| compound | space group | system | theory | result | experimental value |
|---|---|---|---|---|---|
| rhombohedral Pb<sub>3</sub>Sn<sub>2</sub>S<sub>5</sub> | #166 | - | HSE | calculated E<sub>g</sub> (direct) 0.318 eV | - |
| CsK3H4 | I4/mmm | +2.4% biaxial strain in the (001) plane | LDA | calculated E<sub>g</sub> (direct) 2.146 eV | - |
| YAlO3 | R-3c | - | HSE | calculated E<sub>g</sub> (direct) 6.809 eV | - |
| Ga2AlN3 | I-4m2 | -0.8% uniaxial strain along [110] | HSE | calculated E<sub>g</sub> (direct) 3.746 eV | Ga2AlN3 (alloy, P63mc): band gap = 4.09 eV (film, photoluminescence peak) |
| tetragonal Rb<sub>2</sub>NaAuO | #123 | - | r2SCAN+D3(BJ) | calculated E<sub>g</sub> (direct) 0.989 eV | - |
| wurtzite ZnS | - | +0.75% shear, axes [0001] and [1-100] | HSE | calculated E<sub>g</sub> (direct) 3.450 eV | unstrained ZnS (2H, P63mc): band gap = 3.91 eV (2 K, gap at Gamma) |
| Mg2AlGa3O8 | R-3m | +4.5% shear strain between [11-20] and [1-100] | HSE | calculated E<sub>g</sub> (direct) 5.336 eV; E<sub>strain</sub> 6.615 meV per atom; τ<sub>shear</sub> 4.652 GPa | - |
| orthorhombic GaAlBP<sub>3</sub> | #20 | - | GGA-PBEsol | calculated E<sub>g</sub> (direct) 1.304 eV | - |
| ZrTiSnS6 | Cm | - | DD-r2SCANH | calculated E<sub>g</sub> (direct) 1.571 eV | - |
| rhombohedral ordered Sr<sub>0.5</sub>Ca<sub>0.5</sub>O | #166 | (11-20)-plane biaxial strain: -4.5%, cell clamped out of plane | LAK | calculated E<sub>g</sub> (direct) 4.061 eV | - |
| Ca3PBrI2 | Pm | on the lattice of Cd3PBrI2 | HSE | calculated E<sub>g</sub> (direct) 2.838 eV | - |
| Ge5SSeTe3 | Cm | - | HSE | calculated E<sub>g</sub> (direct) 0.995 eV | - |
| rhombohedral ordered Sr<sub>0.5</sub>Ba<sub>0.5</sub>S<sub>0.5</sub>Se<sub>0.5</sub> | #160 | - | r²SCAN | calculated E<sub>g</sub> (direct) 2.877 eV | - |
| dolomite (CaMgC<sub>2</sub>O<sub>6</sub>) | - | +1.5% axial strain along [0001] at fixed cross-section | HSE | calculated E<sub>g</sub> (direct) 7.610 eV | - |
| rhombohedral Ba<sub>3</sub>Y<sub>4</sub>O<sub>9</sub> | #148 | in the Ba<sub>3</sub>In<sub>4</sub>O<sub>9</sub> lattice | GW (G0W0@HSE06) | calculated E<sub>g</sub> (direct) 5.641 eV | unstrained Ba3Y4O9 (R3): band gap = 5.59 eV (powder, diffuse reflectance) |
| BeZnTe2 | P3m1 | - | vdW-DF3-opt1 | calculated E<sub>g</sub> (direct) 1.753 eV | - |
| CsCu2BiCl6 | R-3 | at 1 GPa | WC | calculated E<sub>g</sub> (direct) 2.103 eV | - |
| orthorhombic ZnGa<sub>2</sub>SiN<sub>4</sub> | #25 | - | rMGGAC | calculated E<sub>g</sub> (direct) 1.734 eV | - |
| orthorhombic ordered CaSe<sub>0.25</sub>Te<sub>0.75</sub> | #65 | - | GGA-PBEsol | calculated E<sub>g</sub> (direct) 1.338 eV | - |
| rhombohedral RbAg<sub>2</sub>RhF<sub>6</sub> | #148 | - | r2SCAN+D3(BJ)-ATM+SOC | calculated E<sub>g</sub> (direct) 2.186 eV | - |
| monoclinic CsVBr<sub>6</sub> | #12 | - | optB88-vdW | calculated E<sub>g</sub> (direct) 0.274 eV | - |
| orthorhombic ordered In<sub>0.2</sub>Al<sub>0.8</sub>N | #44 | - | HSE | calculated E<sub>g</sub> (direct) 3.450 eV | In0.2Al0.8N (alloy, P63mc): band gap = 4.24 eV (film, along c, 300 K, spectroscopic ellipsometry) |
| alpha-GeS | - | +1.5% shear, axes [010] and [100] | DD-RSH-CAM | calculated E<sub>g</sub> (direct) 1.780 eV | unstrained GeS (Pnma): smallest direct gap = 1.59 eV (single crystal, 295 K, photoreflectance) |
| KAsF6 | R-3 | - | DD-r2SCANH+SOC | calculated E<sub>g</sub> (direct) 12.63 eV | - |
| tetragonal Ba<sub>2</sub>Ag<sub>2</sub>SeTeF<sub>2</sub> | #99 | +3% (100) biaxial strain | optB88-vdW | calculated E<sub>g</sub> (direct) 0.992 eV | - |
| monoclinic AuPS<sub>2</sub> | #8 | uniaxial strain ∥ [001]: +1.6% | DD-RSH-CAM+SOC | calculated E<sub>g</sub> (direct) 1.120 eV | - |
| trigonal KAsS<sub>2</sub> | #164 | - | revPBE0 | calculated E<sub>g</sub> (direct) 3.024 eV; median photon energy hν for optical transitions 4.918 eV | - |
| rhombohedral ordered Cs<sub>0.5</sub>K<sub>0.5</sub>NbO<sub>3</sub> | #160 | - | HSE | calculated E<sub>g</sub> (direct) 4.246 eV | - |
| monoclinic ordered Cs<sub>2</sub>Te<sub>0.5</sub>Se<sub>0.5</sub>S<sub>2</sub> | #8 | - | DD-RSH-CAM | calculated E<sub>g</sub> (direct) 3.090 eV | - |
| tetragonal ScAl<sub>5</sub>N<sub>6</sub> | #115 | (110)-plane biaxial strain: +1.6%, cell clamped out of plane | evGW@r2SCAN | calculated E<sub>g</sub> (direct) 4.625 eV | - |
| GaAl4N5 | R3m | - | GGA-PBEsol | calculated E<sub>g</sub> (direct) 3.145 eV | - |
| orthorhombic ordered Rb<sub>0.5</sub>K<sub>0.5</sub>AuSe<sub>0.5</sub>S<sub>0.5</sub> | #38 | +0.5% (001) biaxial strain | TPSSh | calculated E<sub>g</sub> (direct) 2.907 eV | - |